MgSn(BO3)2 (space group R-3c)
functional: r2SCAN
E_f: -2.5 eV atom⁻¹

Mo3WO12 (space group #6)
functional: r2SCAN
E_f: -2.1 eV atom⁻¹

HfPt2 (space group I4/mmm)
functional: r2SCAN
E_f: -1.1 eV atom⁻¹

Cd2CsSe3 (space group #1)
functional: r2SCAN+rVV10
E_f: -0.8 eV atom⁻¹

Cu3AgS2 (space group #4)
functional: r2SCAN
E_f: -0.2 eV atom⁻¹

RuNa3O4 (space group #13)
functional: PBE
E_f: -1.4 eV atom⁻¹

VCo2Zn (space group Fm-3m)
functional: PBE
E_f: -0.2 eV atom⁻¹

USbSe (space group #129)
functional: r2SCAN+rVV10
E_f: -1.2 eV atom⁻¹

TcTi2 (space group #123)
functional: r2SCAN
E_f: -0.4 eV atom⁻¹

Li2GaAlO4 (space group Pmn21)
functional: r2SCAN
E_f: -2.6 eV atom⁻¹

Ni2Mg4LiSb3 (space group #156), no spin
functional: r2SCAN
E_f: -0.3 eV atom⁻¹

PbCdEu (space group #186)
functional: r2SCAN
E_f: -0.6 eV atom⁻¹

InAu3 (space group #194), no spin
functional: r2SCAN
E_f: -0.1 eV atom⁻¹

M'-type TaLuO4
functional: r2SCANh
E_f: -3.5 eV atom⁻¹

TaBa2O3N (space group #107)
functional: r2SCAN
E_f: -2.7 eV atom⁻¹

AuCs4Cl5 (space group #38)
functional: r2SCAN+rVV10
E_f: -1.9 eV atom⁻¹

rock-salt BaO
functional: HSEsol
E_f: -2.6 eV atom⁻¹
experiment: formation enthalpy -556.7 kJ/mol

Al2Mg7O10 (space group #10)
functional: r2SCANh
E_f: -3.1 eV atom⁻¹

CaSrCl2F2 (space group #99)
functional: r2SCAN+rVV10
E_f: -3.6 eV atom⁻¹

RbF (space group R3m)
functional: r2SCAN+rVV10
E_f: -2.9 eV atom⁻¹
experiment: RbF (Fm-3m): formation enthalpy -558 kJ/mol (298 K, thermochemical tables)

MnNa2GeO4 (space group #7)
functional: r2SCAN+U
E_f: -2.0 eV atom⁻¹

AlIn2I7 (space group #1)
functional: r2SCAN+rVV10
E_f: -0.6 eV atom⁻¹

AlRh2Mn2 (space group #139)
functional: r2SCAN
E_f: -0.7 eV atom⁻¹

H5P3O10 (space group #1), no spin
functional: r2SCAN+rVV10
E_f: -1.8 eV atom⁻¹

GdNi2Si (space group Cmcm)
functional: r2SCAN
E_f: -0.7 eV atom⁻¹

TaFeBa2O6 (space group #123)
functional: r2SCAN+U
E_f: -3.0 eV atom⁻¹

Ca5Ge3 (space group #140)
functional: PBE
E_f: -0.6 eV atom⁻¹

BiAuCa (space group #160)
functional: r2SCAN
E_f: -0.8 eV atom⁻¹

CrSi (space group #221), no spin
functional: PBE
E_f: 0.0 eV atom⁻¹
experiment: CrSi (P213): formation enthalpy -15 kcal/mol (298 K)

RuMnLiBr6 (space group #5)
functional: r2SCAN+U+rVV10
E_f: -0.9 eV atom⁻¹

CuN3 (space group Cmcm)
functional: r2SCAN+rVV10
E_f: 0.5 eV atom⁻¹
experiment: CuN3 (I41/a): formation enthalpy 281.3 kJ/mol (thermochemical measurement)

SrNa4SI4 (space group #129)
functional: r2SCAN
E_f: -1.7 eV atom⁻¹